Compound	Symmetry	Functional	Cell volume per atom [Å3/atom]	experiment
C6H4HgN4S2	#15	r²SCAN+rVV10	13.2	volume = 13.80 Å³/atom (100 K, diffraction)